DFT results

rock-salt NaF [Fm-3m], on the r2SCAN+D4 structure by r²SCAN -> electronic permittivity 1.82 [measured: electronic permittivity = 1.74]
BN (boron nitride) [F-43m] by B3LYP -> electronic permittivity 4.34 [measured: electronic permittivity = 4.5 (zincblende)]
double perovskite Ba2EuSbO6, on the r2SCAN structure by HSE06 (remark: on the structure from r²SCAN) -> electronic permittivity 3.88
alpha-NbO2 [I41/a] by r²SCAN0 -> electronic permittivity 6.29 [measured: electronic permittivity = 7.4 (low-temperature tetragonal, along c, 298 K, IR reflectance oscillator fit)]
rhombohedral perovskite praseodymium aluminate by revPBE -> electronic permittivity 4.60
chloropyromorphite (lead chlorophosphate) by BLYP -> electronic permittivity 4.12
Sr3Ga3TaSi2O14 (STGS) [P321] by PBE0 -> electronic permittivity 3.09
magnesite (MgCO3) [R-3c] by PBEsol -> electronic permittivity 2.82
YAG (yttrium aluminum garnet) [Ia-3d], on the r2SCAN structure by r²SCAN with independent particles and G0W0's gap -> electronic permittivity 3.03 [measured: electronic permittivity = 3.5 (garnet)]
LiFePO4 [Pnma] by B3LYP -> electronic permittivity 2.92
rock-salt potassium chloride by r²SCAN+rVV10 -> electronic permittivity 2.29 [measured: electronic permittivity = 2.17 (rock-salt, 300 K)]
InI [Cmcm], on the r2SCAN+D4 structure by r²SCAN -> electronic permittivity 8.69 [measured: electronic permittivity = 7.7]
rock-salt potassium iodide by PBEsol -> electronic permittivity 2.95 [measured: electronic permittivity = 2.7]
rock-salt silver(I) chloride [Fm-3m] by BLYP -> electronic permittivity 4.71 [measured: electronic permittivity = 4 (table mostly at 300 K)]
tetragonal spinel lithium zinc niobate by PBE -> electronic permittivity 4.52
cristobalite-like boron phosphate by PBE -> electronic permittivity 2.61 [measured: electronic permittivity = 2.7 (tetragonal I-4, single crystal, in the basal plane, 300 K, FTIR reflectivity)]
zinc-blende ZnTe by HSE06+D3 -> electronic permittivity 7.32 [measured: electronic permittivity = 7.28 (300 K)]
Ca2Mg5Si8O22(OH)2 [C2/m] by r²SCANh -> electronic permittivity 2.57
Ba3NiTa2O9 (barium nickel tantalate) [P-3m1], on the r2SCAN+D4 structure by HSE06 (remark: on the structure from r²SCAN+D4) -> electronic permittivity 4.35
Sr2CuO2Cl2 (strontium copper oxychloride) [I4/mmm] by PBE0 -> electronic permittivity 3.68 [measured: electronic permittivity = 3.8 (quoted experimental value)]
orthorhombic germanium monosulfide by r²SCAN -> electronic permittivity 9.36 [measured: electronic permittivity = 14.8 (along c)]
zinc-blende silver(I) iodide, on the r2SCAN+rVV10 structure by r²SCAN with spin-orbit coupling, by independent particles and with the shift to HSE06's gap -> electronic permittivity 4.63 [measured: electronic permittivity = 4.72 (zinc blende)]
LiI (lithium iodide) [Fm-3m] by r²SCAN0 -> electronic permittivity 3.67 [measured: electronic permittivity = 3.8]
rock-salt silver(I) bromide by BLYP -> electronic permittivity 5.58 [measured: electronic permittivity = 4.6]